Q: What does MACE-MPA-0 (machine-learned potential) give for Ag2K2Rb2AsP (space group No. 1) (P1 order with 67% unlike pairs)?
A: The average volume per atom is 31.1 Å3/atom.

Q: What does PBEsol give for SnPbSe2 (space group No. 123)?
A: The average volume per atom is 27.3 Å3/atom.

Q: What does optB88-vdW give for fcc iridium?
A: The average volume per atom is 14.6 Å3/atom.
In the lab, it shows a volume of 14.15 Å³/atom (diffraction).

Task: estimate the MACE-MPA-0 (machine-learned potential) result for PtSc2SnO6 (space group R3).
Answer: average volume per atom 12.7 Å3/atom

Q: What does r2SCAN give for SbIn3S4Te2 (space group No. 8) (-0.8% uniaxial strain along [001])?
A: The average volume per atom is 32.7 Å3/atom.

Task: estimate the PBEsol result for Ag2HfSe3 (space group C2/m) (at 3 GPa).
Answer: average volume per atom 21.3 Å3/atom

Q: What does SevenNet-0 (machine-learned potential) give for PtCoTi2Si2 (space group No. 160) (remark: doubtful: it relaxed to a cell whose proportions differ from the given one's by over 8%)?
A: The average volume per atom is 15.7 Å3/atom.

Q: What does HISS+SOC give for Al2Sc3Y3N8 (space group No. 160)?
A: The average volume per atom is 11.6 Å3/atom.

Q: What does r2SCAN+D3(BJ) give for AlGa4InN6 (space group No. 143) (-1.5% uniaxial strain along [0001])?
A: The average volume per atom is 11.8 Å3/atom.

Task: estimate the MACE-MPA-0 (machine-learned potential) result for SiZr3O8 (space group No. 115).
Answer: average volume per atom 11.3 Å3/atom

Q: What does PET-MAD-S 1.6 (machine-learned potential) give for Mg2Au2Ga (space group Immm) (+1% biaxial strain in the (010) plane)?
A: The average volume per atom is 19.0 Å3/atom.

Task: estimate the r2SCAN result for CrV2TiN4 (space group No. 65) (remark: doubtful).
Answer: average volume per atom 9.2 Å3/atom

Task: estimate the SevenNet-l3i5+D3(BJ) (machine-learned potential) result for trisodium antimonate (Na3SbO4) (space group No. 217).
Answer: average volume per atom 13.3 Å3/atom
Measurements on Na3SbO4 (P2/c) find a volume of 12.21 Å³/atom (diffraction).

Task: estimate the r2SCAN+rVV10 result for SnCuCo (space group No. 107) (at 8 GPa).
Answer: average volume per atom 13.4 Å3/atom

Q: What does WC give for AuInSb (space group No. 216)?
A: The average volume per atom is 24.8 Å3/atom.

Task: estimate the PBEsol result for Sr2ZnPAs (space group Cmc21).
Answer: average volume per atom 25.5 Å3/atom

Task: estimate the PET-OMat-S (machine-learned potential) result for V3IrRh (space group I4mm).
Answer: average volume per atom 13.8 Å3/atom

Q: What does PBEsol give for Cd3Hg2Se4Te (space group No. 44) (+1% biaxial strain in the (100) plane)?
A: The average volume per atom is 29.9 Å3/atom.

Q: What does r2SCAN give for Co2LaB2 (space group No. 139) (-1.5% uniaxial strain along [001])?
A: The average volume per atom is 13.0 Å3/atom.

Task: estimate the r2SCAN result for Y2Mg (space group No. 139) (+0.75% biaxial strain in the (100) plane).
Answer: average volume per atom 29.9 Å3/atom

Task: estimate the r2SCAN result for Ca2PtRhSi2 (space group P21/m) (-0.75% biaxial strain in the (001) plane).
Answer: average volume per atom 19.6 Å3/atom

Task: estimate the PET-OMat-S (machine-learned potential) result for Au2SnSe2Te (space group Cmc21) (at 0.5 GPa).
Answer: average volume per atom 29.6 Å3/atom

Q: What does HSE12s give for Ti5HfC4 (space group No. 156)?
A: The average volume per atom is 12.6 Å3/atom.

Q: What does rVV10 give for CoVSb (space group No. 216) (spins parallel)?
A: The average volume per atom is 16.8 Å3/atom.